First-principles data

Task: estimate the r2SCAN meta-GGA result for monoclinic Li<sub>2</sub>Cr<sub>2</sub>O<sub>7</sub>·2H<sub>2</sub>O (#9).
Answer: volume per atom 12.0 Å3/atom

Task: estimate the r²SCAN+rVV10 result for Pb4SnTeS4 (R3m).
Answer: volume per atom 27.2 Å3/atom

Task: estimate the r2SCAN meta-GGA result for Cu2MnInS4 (I-42m).
Answer: volume per atom 20.1 Å3/atom

Task: estimate the r2SCAN meta-GGA result for orthorhombic Rh<sub>6</sub>Mg<sub>5</sub>Si (#65).
Answer: volume per atom 14.2 Å3/atom

Task: estimate the r²SCAN+rVV10 result for rhombohedral ZnRhBa<sub>2</sub> (#160).
Answer: volume per atom 35.4 Å3/atom

Task: estimate the r2SCAN meta-GGA result for monoclinic USc<sub>2</sub>Ag<sub>2</sub>S<sub>6</sub> (#12).
Answer: volume per atom 23.0 Å3/atom

Q: What does r2SCAN meta-GGA give for HfRhSi2 (Pnma)?
A: The volume per atom is 15.0 Å3/atom.

Q: What does r2SCAN meta-GGA give for tetragonal CoMo<sub>2</sub>Ti<sub>3</sub> (#123)?
A: The volume per atom is 14.9 Å3/atom.

Q: What does r²SCAN+rVV10 give for Cs2AgAcCl6 (Fm-3m)?
A: The volume per atom is 33.7 Å3/atom.

Measurements on C9H8BrN3O (P-1) find a volume of 10.91 Å³/atom (150 K, diffraction).
Task: estimate the r²SCAN+rVV10 result for triclinic C<sub>9</sub>H<sub>8</sub>BrN<sub>3</sub>O (#2).
Answer: volume per atom 10.3 Å3/atom

Q: What does r2SCAN meta-GGA give for orthorhombic Pt<sub>4</sub>IrCo<sub>3</sub> (#51)?
A: The volume per atom is 13.8 Å3/atom.

Task: estimate the r²SCAN+U result for monoclinic UCs<sub>2</sub>I<sub>5</sub>Br (#8).
Answer: volume per atom 47.6 Å3/atom